[r²SCAN] Hf4NbZn5 (space group P4/mmm), neutral Va(Hf) defect (next to 5 Hf, 1 Nb and 8 Zn), 40 atoms per supercell: average DOS within approximately ±0.4 eV of the Fermi level = 0.545 states/eV per atom
[r²SCAN] La2IrNi4Sb3 (space group P-4m2), neutral Va(Ni) defect (site 1 of 3), 30-atom supercell, elemental reference states: defect formation energy = 0.20 eV
[LDA] In3Ga4AlN8 (space group R3m), neutral In(i) defect, 48-atom supercell, elemental reference states (remark: doubtful: it includes the strain energy of another functional's geometry): defect formation energy = 4.68 eV
[MACE-MPA-0 (machine-learned potential)] A-Gd2O3: volume = 14.4 Å³/atom [experimental value: Gd2O3 (Ia-3): volume 15.70 Å³/atom (diffraction)]
[HSE06] Sc2BiS (space group Pmmn): calculated E_gap = 0.00 eV
[WC] Cs3Bi2Br9 perovskite, Te(Br) defect (next to 2 Bi), sublattice concentration 1/18: calculated largest gap near E_F = 1.596 eV, calculated ε(lowest unoccupied) − ε(highest occupied) = 0.000 eV [experimental value: undoped Cs3Bi2Br9 (P-3m1): band gap 2.5 eV]
[HSE06] Y8PSe4S3 (space group R-3m), neutral C(i) defect, 32-atom supercell, elemental reference states (remark: doubtful: it includes the strain energy of another functional's geometry): defect formation energy = 2.41 eV
[SOGGA] AuAg4In(11-20) surface (space group P3m1), t_film = 8.9 Å: vacuum work function = 4.19 eV
[SevenNet-0 (machine-learned potential)] MgCdSn2O6 (space group R3): isotropic shear modulus μ (Hill approximation) = 50.51 GPa, Young's modulus E in the Hill approximation = 134.4 GPa, ω_max(Γ) of the simulation cell = 582.9 cm⁻¹, CdSnO3–MgSnO3 mixing energy (R-3 endmembers as reference) = 7.142 meV/atom, Poisson's ratio (Voigt–Reuss–Hill average) = 0.330, longitudinal wave velocity of the polycrystalline aggregate = 5.670 km/s
[BEEF-vdW] Ag8Cu (space group P-31m) (remark: doubtful: it includes the strain energy of another functional's geometry): E_form = 0.06 eV per atom
[HSE06] Ag4Al3GaS8 (space group C2): crystal density = 4.059 g cm⁻³, average nearest-neighbor distance = 2.339 Å, lattice parameter a = 8.124 Å, b = 10.40 Å, cell length c = 8.123 Å, interaxial angle β in the conventional cell = 90.01 deg
[r2SCAN+D3(BJ)] ZrSnS2Se2 (space group Cm): E_form = -1.05 eV per atom
[HSE06] Ca3AuAl3Ge2 (space group P31m), Zn(Al) defect, sublattice concentration 1/9: average DOS within approximately ±0.4 eV of the Fermi level = 0.132 states/eV per atom
[HISS] BaAgSn (space group P213), (001) surface, 7.3 Å film: calculated E_g^dir = 0.662 eV
[OFR2] Y8As4P3S (space group R-3m), Sb(P) defect, sublattice concentration 1/6 (remark: doubtful: it includes the strain energy of another functional's geometry): ΔE_sub = 1.40 eV
[MGGAC] IrNiCu2(110) surface (space group P4mm), t_film = 9.2 Å: vacuum work function = 5.01 eV
[r2SCAN+D3(BJ)] Bi3SbS2Se2Te2 (space group Pm): direction-averaged hole mass m_h (harmonic mean) = 0.222 m_e, Sb2SSeTe–Bi2SSeTe mixing energy (P21/m endmembers as reference) = 8.617 meV/atom
[HSE06] MnNiGe (space group Pnma): average DOS within approximately ±0.4 eV of the Fermi level = 0.305 states/eV per atom, spin polarization near E_F = -4.23 %, max. atomic spin moment m_s = 3.813 μ_B
[HSE06] TaCo3(0001) surface (space group P63/mmc), t_film = 6.2 Å: average DOS within approximately ±0.2 eV of the Fermi level = 0.203 states/eV per atom, spin polarization near E_F = -48.61 %, max. atomic spin moment m_s = 1.637 μ_B
[PBEsol] RbKPtTe2 (space group Imm2), (100) surface, 8.0 Å film: surface energy per unit area = 0.72 J/m^2
[MVS] TiWMoAl (space group F-43m), neutral Va(W) defect, 32 atoms per supercell: average DOS within approximately ±0.4 eV of the Fermi level = 0.710 states/eV per atom
[PBEsol] Y2HfP3 (space group I4/mmm), neutral Hf vacancy, 30-atom cell, from the pure elements: defect formation energy = 4.08 eV
[PBEsol] Cr6N2AsP (space group I-42m) (remark: doubtful): average DOS within approximately ±0.4 eV of the Fermi level = 0.826 states/eV per atom, spin polarization near E_F = 8.46 %, isotropic shear modulus μ (Hill approximation) = 130.8 GPa, Young's modulus E in the Hill approximation = 330.1 GPa, ω_max(Γ) of the simulation cell = 683.1 cm⁻¹, max. atomic spin moment m_s = 1.117 μ_B
[HSE06] RaGa2SiSe6 (space group P1), neutral H(i) defect, 30-atom supercell, elemental reference states (remark: doubtful: it includes the strain energy of another functional's geometry): defect formation energy = 2.29 eV